Computed values

At the r2SCAN+rVV10 (on a learned potential's structures, which DFT didn't relax again where its forces were small, with any size correction from that potential's own relaxations) level, Ag₃Cl₂I (Cmcm, orthorhombic) (ion: Ag, by: vacancy, directions: 1) shows an Ag migration energy E_m (vacancy mechanism) of 0.03 eV.

According to VASP (PBEsol with hybrid band edges), CuBr grown at 200 °C (anion share 1) with Li at a doping level of 10^15.1 cm⁻³ has a log10 of the hole concentration in cm⁻³ of 15.55, an acceptor binding energy of 0.238 eV, a common logarithm of the compensating charge per cubic centimetre of 19.28 and a dopant supersaturation of -0.645 eV.

According to r2SCAN solubility by mass action in a pair-diffusion simulation, 40 nm As-doped Si (6×10²⁰ cm⁻³) on B-doped Si (1×10¹⁸ cm⁻³) after annealing at 1250 °C for 0.0015 s with 4 times the interstitial concentration has an active dopant conc. (surface) of 23.4 10¹⁹ cm⁻³.

According to r2SCAN+rVV10, half-Heusler AuPbY has a formation energy per atom of -0.81 eV/atom.

According to r2SCAN+rVV10, hexagonal antiperovskite Ba₃NSb has a formation energy per atom of -1.13 eV/atom.

At the r²SCAN level, a hydrogen interstitial in hexagonal Laves phase Al₂Hf shows a binding energy E_b of one inserted H atom of -0.40 eV, a relaxation volume of one H interstitial of 3.0 Å3 and a change in total magnetization of the cell upon insertion of one H atom of 0.00 μ_B.

According to PBE, H2N–Si–NH–Si–CH3 dimers has a strain and steric energy penalty of 0.55 eV per dimer and an ionization energy of 3.60 eV.

At the r2SCAN+rVV10 level, Au₂BiPd₅ (I4/mmm, tetragonal) shows a magnetic moment of 0.00 μ_B/atom.

At the r²SCAN level, MgSO₄·H₂O (C2/c, monoclinic) shows a magnetic moment of 0.00 μ_B/atom.

According to r²SCAN, MgPtAs (F-43m) has a D_calc of 8.79 g cm⁻³, a cohesive energy of 4.09 eV/atom and a Fermi-level density of states of 0.424 per eV per atom.

According to a hybrid's calculation of manganese's light (HSE06 ΔSCF on r2SCAN+U's structure, scaled to measurement), fluoborite (BF₃Mg₃O₃) has a photon energy of Mn(II) emission of 1.90 eV.

At the DFT code (PBEsol) level, Si: the Si(001) surface with 1 As, 1 P, 1 Si and 2 H added, structure bbb250 shows an energy difference ΔE with respect to the starting configuration of -1.53 eV.

At the r²SCAN level, a (110) slab of alpha-hafnium diantimonide shows an E_vac − E_F of 4.62 eV.

According to VASP (PBEsol with hybrid band edges), As-doped (10^19.35 cm⁻³) ZnTe alloyed with 10% CdTe and grown at 1000 °C with an anion share of 0.5 has a log10 of the hole concentration in cm⁻³ of 19.33, an acceptor binding energy of 0.0519 eV, a common logarithm of the compensating charge per cubic centimetre of 17.82 and a dopant supersaturation of 0.0878 eV.

According to PBE, a (110) slab of CaLuPd₂ (Fm3̄m, cubic) has a γ_surf of 0.83 J/m^2.

According to r2SCAN+rVV10, NaGaCl2 (Cmcm) has a cell volume per atom of 22.9 Å^3/atom.

According to PBE, GeSbZr (P4/nmm, tetragonal) has a formation energy per atom of -0.60 eV/atom.

At the r²SCAN level, α-gallium(III) oxide shows a shear modulus μ of 104 GPa and a modulus of elasticity of 271 GPa. Experimentally, Ga2O3 (R-3c) has a Young's modulus of 283.4 GPa (film, (0001) face, nanoindentation). Experimentally, Ga2O3 (β, C2/m) has a shear modulus of 88 GPa (single crystal).

At the r2SCAN+rVV10 level, Al₂O₆Te (P3̄1m, trigonal) shows a formation energy per atom of -2.37 eV/atom.

According to r²SCAN, C₄LuNdNi₂ (Amm2, orthorhombic) has a formation energy per atom of -0.39 eV/atom.

According to PBEsol, the diamond C(111):H surface (remark: counted from the hydrogen-terminated face) has an additional surface stress of 0.000 N/m.

At the r²SCAN level, Cs₂Li₂O₄Ti (Ibam, orthorhombic) shows a cell volume per atom of 16.5 Å^3/atom.

At the DFT code (PBEsol) level, AlN: AlN with 1 Ge, 1 O and 1 H added, and 1 Al and 2 N removed, structure 623bf2 shows an energy difference ΔE with respect to the starting configuration of -2.68 eV.

According to r2SCAN+rVV10, tellurium substituting for iodine in I₆Na₂Zr (R3̄, rhombohedral) has a Huang-Rhys factor of the defect of 40.6 and a RT luminescence bandwidth of 0.45 eV.

At the r2SCAN+rVV10 level, a (331) slab of AsLiMg (F4̄3m, cubic) shows a γ_surf of 0.84 J/m^2.

At the r²SCAN level, GaO₃Tm (P6₃cm, hexagonal) shows a D_calc of 8.05 g cm⁻³ and a ΔE vs. competing phases of 14 meV atom⁻¹.

According to HSE06, CsK2BN2 (I4/mmm) has a computed E_gap of 2.97 eV.

According to our DFT code (PBE), Cu Σ5(210) with O and Zr has a W_sep of 1.70 J/m^2, a solute segregation energy ΔE_seg of -2.23 eV per solute and an expansion normal to the grain boundary of 1.21 Å.

At the r²SCAN level, HfO2: polar orthorhombic HfO2 with 1 C, 1 Ti and 1 H added, and 1 Hf removed, in charge state +1, structure 0cb4e2 shows an energy difference ΔE with respect to the starting configuration of -2.23 eV.

At the r2SCAN+D3 level, La(SO4)Br (R3m) shows a D_calc of 4.35 g cm⁻³ and a ΔE vs. competing phases of 127 meV atom⁻¹.

According to r²SCAN, KLi₄Nb₅O₁₀ (P6̄m2, hexagonal) has a formation energy per atom of -2.54 eV/atom.

At the r2SCAN+rVV10 level, PbS2 (I4/mcm) shows a formation energy per atom of -0.42 eV/atom.